{"compound": "Ga₃P₂As", "space_group": "No. 8", "method": "r2SCAN", "average volume per atom [Å³/atom]": 21}
{"compound": "B2 RuAl", "space_group": "No. 221", "system": "+2% equibiaxial strain in (111), other strain components zero", "method": "rev-vdW-DF2", "lowest q = 0 optical phonon frequency ν_opt (minus sign if imaginary) [cm⁻¹]": 272.9}
{"compound": "GeZrO₄", "space_group": "No. 115", "method": "GW (G₀W₀@PBE)", "computed minimum direct energy gap [eV]": 2.044}
{"compound": "Sn5STe4", "space_group": "I4/mmm", "system": "+0.75% uniaxial strain along [001]", "method": "PET-OMAD-S (machine-learned potential)", "E_strain [meV/atom]": 0.608, "longitudinal stress in uniaxial tension (+) or compression (−) [GPa]": 0.871}
{"compound": "K₂NaSbCl₆", "space_group": "No. 225", "method": "HSEsol", "computed energy gap [eV]": 3.8}
{"compound": "LiLaTiNbO₆", "space_group": "No. 216", "method": "PBEsol", "density of electronic states g(E) within roughly 0.2 eV on either side of the Fermi level [states/eV per atom]": 0.207}
{"compound": "InAlN2", "space_group": "P3m1", "method": "PBEsol", "direction-averaged hole mass mh (harmonic mean) [m0]": 0.428}
{"compound": "ordered Ba₀.₅Sr₀.₅HfO₃", "space_group": "No. 25", "method": "MACE-MPA-0 (machine-learned potential)", "formation enthalpy [eV atom⁻¹]": -3.5}
{"compound": "WMoO6", "space_group": "Pm", "system": "+2.4% uniaxial strain along [010]", "method": "rVV10", "computed energy gap [eV]": 1.2}
{"compound": "YSc5N6", "space_group": "P2/m", "method": "PBEsol", "average volume per atom [Å³/atom]": 12}
{"compound": "Ge₇C", "space_group": "No. 156", "method": "PBEsol", "average volume per atom [Å³/atom]": 20}
{"compound": "ordered Nb₀.₅Ta₀.₅W", "space_group": "No. 123", "method": "PBE", "density of electronic states g(E) within roughly 0.2 eV on either side of the Fermi level [states/eV per atom]": 0.648, "average band velocity magnitude at EF [10⁵ m/s]": 7.029}
{"compound": "Ni₄CdGe", "space_group": "No. 187", "method": "WC", "formation enthalpy [eV atom⁻¹]": 0.0}
{"compound": "LaB₆", "space_group": "No. 221", "system": "under an applied pressure of 8 GPa", "method": "PBEsol", "average volume per atom [Å³/atom]": 10, "lab value": "LaB6 (Pm-3m) at ambient pressure: volume = 10.26 Å³/atom (diffraction)"}
{"compound": "InFeO3", "space_group": "R3c", "system": "spins ferromagnetic", "method": "WC", "total magnetic moment per atom [Bohr magnetons per atom]": 0.5}
{"compound": "Hf₂N₂S", "space_group": "No. 194", "method": "SevenNet-l3i5 (machine-learned potential)", "bulk modulus B0 [GPa]": 166}
{"compound": "Cs₂IrCl₆", "space_group": "No. 225", "method": "PW91", "density of electronic states g(E) within roughly 0.2 eV on either side of the Fermi level [states/eV per atom]": 0.738, "spin polarisation near the Fermi level [%]": -86.97, "max. atomic spin moment ms [μB]": 0.546}
{"compound": "Ba2HfRuO6", "space_group": "P4/mmm", "system": "-0.8% biaxial strain in the (001) plane", "method": "LAK", "remark": "not the ground state", "total magnetic moment per atom [Bohr magnetons per atom]": 0.2}
{"compound": "zinc-blende GaAs", "space_group": "F-43m", "system": "-2.4% biaxial strain in the (001) plane", "method": "PET-OMat-S (machine-learned potential)", "remark": "without LO-TO splitting", "highest-frequency Γ mode without LO–TO splitting [cm⁻¹]": 262, "lab value": "unstrained GaAs (F-43m): highest zone-centre phonon = 268.2 cm⁻¹ (far-infrared ellipsometry)"}
{"compound": "LiI", "space_group": "No. 186", "system": "-1.5% (0001) biaxial strain", "method": "PBEsol", "static k value": 5, "lab value": "unstrained LiI (Fm-3m): static permittivity = 16.85"}
{"compound": "ordered AlP₀.₈₇₅As₀.₁₂₅", "space_group": "No. 8", "system": "+1% (010) biaxial strain", "method": "GLLB-SC", "remark": "doubtful", "direction-averaged hole mass mh (harmonic mean) [m0]": 0.438}
{"compound": "ordered Ga₀.₆₂₅Al₀.₃₇₅N", "space_group": "No. 156", "method": "PBE", "computed minimum direct energy gap [eV]": 2.470}
{"compound": "ordered Li₀.₅Na₀.₅Cl₀.₅Br₀.₅", "space_group": "No. 160", "system": "-1.5% (0001) biaxial strain", "method": "r2SCAN", "computed minimum direct energy gap [eV]": 5.247}
{"compound": "ZnSe", "space_group": "No. 129", "method": "revPBE+D3(BJ)", "computed energy gap [eV]": 1.3, "lab value": "ZnSe (F-43m): band gap = 2.7 eV (bulk)"}
{"compound": "kappa-Al₂O₃", "system": "+1.2% (010) biaxial strain", "method": "PET-OMat-S (machine-learned potential)", "E_strain [meV/atom]": 3.015, "⟨σ∥⟩ (tension positive) [GPa]": 4.272}
{"compound": "tetragonal InTe", "system": "[110] axis strained by -2.25%, remaining dimensions unchanged", "method": "PBE", "remark": "doubtful", "lowest q = 0 optical phonon frequency ν_opt (minus sign if imaginary) [cm⁻¹]": -65.75}
{"compound": "Ruddlesden-Popper K₃Ni₂F₇", "method": "r2SCAN", "total magnetic moment per atom [Bohr magnetons per atom]": 0.0}
{"compound": "GeSi₂N₄", "space_group": "No. 74", "system": "-2.4% (001) biaxial strain", "method": "PBE", "unit cell dimension a [Å]": 5.487, "unit-cell parameter b [Å]": 5.507, "lattice parameter c [Å]": 8.108, "density [g/cc]": 5.011, "mean nearest-neighbour distance [Å]": 1.817, "smallest first-neighbour distance of nitrogen [Å]": 1.770}
{"compound": "Zr₁₀V₃Ge", "space_group": "No. 194", "method": "PBE", "formation enthalpy [eV atom⁻¹]": 0.0}
{"compound": "ScInO3", "space_group": "R3c", "system": "+1% biaxial strain in the (10-10) plane, other dimensions held", "method": "PBEsol", "remark": "without LO-TO splitting", "highest-frequency Γ mode without LO–TO splitting [cm⁻¹]": 607}
{"compound": "CdZn3Se2Te2", "space_group": "Pm", "system": "at 1 GPa", "method": "r2SCAN", "distance from Zn to its farthest first-shell neighbor [Å]": 2.642, "relative volume change [%]": -1.804}
{"compound": "AgCd₂CCl", "space_group": "No. 123", "method": "MACE-MPA-0 (machine-learned potential)", "formation enthalpy [eV atom⁻¹]": 0.3}